IrTaO4 (P2/c) by r2SCAN => calculated Eg (direct) 1.12 eV
CsAlMo2O8 (P-3m1) by r2SCAN => calculated Eg (direct) 4.36 eV
ThN2H2 (P21/m) by HSE06 => calculated Eg (direct) 3.95 eV
Li2PbZnO4 (Pmn21) by HSE06 => calculated Eg (direct) 2.36 eV
RbKWO4 (C2/m) by HSE06 => calculated Eg (direct) 6.33 eV
calcite-type AlBO3 (R-3c) by r2SCAN => calculated Eg (direct) 6.95 eV
BeAlB (F-43m) by HSE06 => calculated Eg (direct) 2.94 eV
KTcO4 (Pnma) by HSE06 => calculated Eg (direct) 4.93 eV
Ba2Cu2ThTe5 (C2/m) by HSE06 => calculated Eg (direct) 0.89 eV
BaZnTiSe4 (P4/nbm) by HSE06 => calculated Eg (direct) 2.97 eV
MoTeO6 (R-3) by r2SCAN+U => calculated Eg (direct) 2.55 eV
LiAg2TaS4 (I-42m) by HSE06 => calculated Eg (direct) 3.23 eV
Be4TeSe3 (P-43m) by HSE06 => calculated Eg (direct) 2.81 eV
orthorhombic antiperovskite Ba3GeO by r2SCAN+rVV10 => calculated Eg (direct) 0.45 eV; vs experimental value: optical gap = 0.58 eV (at an unstated temperature, by diffuse reflectance, on a polycrystal)
rhombohedral BiAlO3 (R3c) by HSE06 => calculated Eg (direct) 4.22 eV, density 8.49 g/cm3, decomposition energy (negative if stable) 70 meV/atom; vs experimental value: density = 8.201 g/cm³ (perovskite, from unit-cell volume)
Ag2BeCl4 (Fd-3m) by r2SCAN+rVV10 => calculated Eg (direct) 2.98 eV
tetragonal zircon BiVO4 (I41/amd) by r2SCAN => calculated Eg (direct) 2.87 eV
Hf2N2Te (Immm) by HSE06 => calculated Eg (direct) 1.68 eV
CsRbZnO2 (Ima2) by r2SCAN => calculated Eg (direct) 2.63 eV
Na3ErCl6 (Pca21) by r2SCAN+rVV10 (remark: 4f levels left out) => calculated Eg (direct) 5.94 eV
LiBiO3 (C2/m) by r2SCAN => calculated Eg (direct) 1.64 eV; vs experimental value: LiBiO3 (Pccn): optical gap = 1.63 eV (diffuse reflectance)
ZrNF (P21/c) by HSE06+D3 => calculated Eg (direct) 3.80 eV, density 5.59 g/cm3, decomposition energy (negative if stable) -59 meV/atom
K2Au2ZrTe4 (C2) by HSE06 => calculated Eg (direct) 1.78 eV
Pb2Al2O5 (Ima2) by HSE06 => calculated Eg (direct) 1.66 eV
SnGeS3 (P21/c) by HSE06 => calculated Eg (direct) 2.34 eV; vs experimental value: band gap = 2.23 eV
Ba2CaH6 (I4/mmm) by r2SCAN => calculated Eg (direct) 3.19 eV
HgBe2F6 (C2/c) by HSE06 => calculated Eg (direct) 5.53 eV
NaMgSb (P4/nmm) by HSE06 => calculated Eg (direct) 1.72 eV
monoclinic ZnMoO4 by r2SCAN => calculated Eg (direct) 2.57 eV; vs experimental value: band gap = 3.22 eV (wolframite)
KLaSiSe4 (P21) by HSE06 => calculated Eg (direct) 3.14 eV
NaLi2Sb (Fm-3m) by HSE06 => calculated Eg (direct) 2.47 eV
Mg8B5N10I (Imma) by HSE06 => calculated Eg (direct) 3.96 eV